* Ti3WIn2 (P4/mmm, #123): DFT-PBEsol (remark: without LO-TO splitting) highest optical phonon frequency at Γ 299 cm⁻¹
* zinc-blende Sn0.5Ge0.5, (001) biaxial strain, ε = +3%: TM DOS within ~0.2 eV of EF 0.042 states/eV per atom, strain energy per atom 12.78 meV/atom
* Ag4ZnCuAl2 (Cmmm), on the lattice of Pd4ZnCuAl2: DFT-PBEsol lowest zone-center optical phonon frequency (negative if imaginary) -63.86 cm⁻¹
* hexagonal TaB2: PET-MAD-S 1.6 (machine-learned potential) mean atomic volume 9.1 Å³ per atom; vs observed: volume = 8.98 Å³/atom (diffraction)
* ordered Sn0.4Si0.4Ge0.2 (R3m, #160): DFT-r2SCAN ρ_calc 4.625 g/cm3, average distance from each atom to its closest neighbor 2.506 Å, lattice parameter along the a axis 4.203 Å, c-axis length 51.58 Å, average nearest-neighbor distance around Si (CN = 4) 2.539 Å, average nearest-neighbor distance around Ge (CN = 4) 2.553 Å
* MoWGe4 (Cmmm): r2SCAN+SOC mean atomic volume 15.1 Å³ per atom
* ordered GaI0.5Br0.5 (C2/m, #12): rVV10 mean atomic volume 35.2 Å³ per atom
* MgLiAgTiSe4 (I-4, #82): PET-MAD-S 1.6 (machine-learned potential) shear modulus (VRH average) 10.60 GPa, aggregate Young's modulus Y (VRH) 29.19 GPa, C11 50.56 GPa, C12 34.62 GPa, C13 35.00 GPa, C33 45.99 GPa
* As4S3O (P1), -3% biaxial strain in the (001) plane: HSE06+D3(BJ) calculated minimum direct energy gap 1.580 eV, strain energy per atom 11.78 meV/atom, average in-plane stress (tensile positive) -3.173 GPa
* Tl2CaGeS4 (I-42m): DFT-HSE06 electron effective mass m* 0.47 mₑ
* ordered Al0.5In1.5S3 (Cm, #8): PET-OMat-S+D3(BJ) (machine-learned potential) polycrystalline shear wave velocity 1.933 km s⁻¹, Debye temperature from elastic constants 210.7 K
* hexagonal Pd2Ge, -3% (0001) biaxial strain, out-of-plane dimension fixed: rev-vdW-DF2 calculated bandgap energy 0.00 eV